DFT results

SnNb2O6 (C2/c)
functional: r²SCAN
volume: 13 A^3/atom
experiment: volume = 12.87 Å³/atom (diffraction)

MgCoAl5 (P4/mmm, tetragonal)
functional: r²SCAN
magnetic moment per atom: 0.0 μ_B/atom

Tl2NbOF5 (I4mm, tetragonal)
functional: HSE06 with spin-orbit coupling
ΔE_g (smallest vertical gap minus band gap, HSE06 with SOC): 0.21 eV
HSE06 energy gap without minus with spin-orbit interaction: 0.03 eV

LiMnCrO4 (P2/m, monoclinic)
functional: r2SCAN+U
volume: 10 A^3/atom

12R-BaFeO3 (R-3m, rhombohedral)
functional: r2SCAN+U
formation energy: -2.2 eV atom⁻¹

Au2SiTe (P-4m2, tetragonal)
functional: r2SCAN+rVV10
formation energy: 0.0 eV atom⁻¹

MnHf2O5 (Cmcm, orthorhombic)
functional: PBE
magnetic moment per atom: 0.0 μ_B/atom

rutile-type MgH2
functional: DD-r2SCANH
lowest direct band-to-band transition energy minus band gap in DD-r2SCANH: 0.97 eV

EuZn2P2 (P-3m1, trigonal)
functional: r2SCAN+rVV10
calculated density: 5.91 g/cm³
energy relative to competing phases: -91 meV atom⁻¹
cohesive energy (E_coh): 3.44 eV atom⁻¹
electronic density of states at the Fermi level N(E_F): 0.15 per eV per atom

LuIrBi (F-43m)
functional: PBE
volume: 24 A^3/atom

Rb2PtTe2 (Immm, orthorhombic)
functional: r2SCAN+rVV10
volume: 34 A^3/atom

ZrOS (P2_13, cubic)
functional: r²SCAN
K_0: 143 GPa

Cs2Te5 (Cmcm, orthorhombic)
functional: HSE06
volume: 44 A^3/atom

YbBrF (P4/nmm)
functional: r²SCAN
calculated density: 7.36 g/cm³
energy relative to competing phases: -48 meV atom⁻¹
cohesive energy (E_coh): 4.56 eV atom⁻¹

Si3H2(NH2)NCl6 (P1, triclinic)
functional: r2SCAN+D4
formation energy: -1.0 eV atom⁻¹

Mo2NiB2 (Immm)
functional: PBE
formation energy: -0.5 eV atom⁻¹

cubic SrMoO3 (Pm-3m)
functional: r²SCAN
volume: 13 A^3/atom

Rb2NaMoF6 (Fm-3m, cubic), gap: HSE06, wavelength: 589, thickness: 500
functional: r²SCAN
calculated Kane energy at the minimum direct band gap: 0.00 eV

CaAl3GeS5 (P-3m1, trigonal)
functional: r²SCAN
formation energy: -1.3 eV atom⁻¹

GdPdPb (P-62m, hexagonal)
functional: r²SCAN
rigidity modulus: 33 GPa
modulus of elasticity: 89 GPa

WNi3C (Pm-3m)
functional: PBE
formation energy: 0.5 eV atom⁻¹

WF3 (Pm-3m, cubic)
functional: r2SCAN+U
formation energy: -2.5 eV atom⁻¹

Li6CuZn (Fm-3m)
functional: a learned potential, which relaxed it where DFT didn't
volume from machine-learning force field relaxation without DFT refinement: 16.09 A^3/atom
E_form (relaxed and evaluated with an ML potential): 0.004 eV atom⁻¹
energy above hull after MLIP-only relaxation: 51 meV atom⁻¹

KTeO3 (R3, rhombohedral)
functional: r2SCAN+rVV10
volume: 16 A^3/atom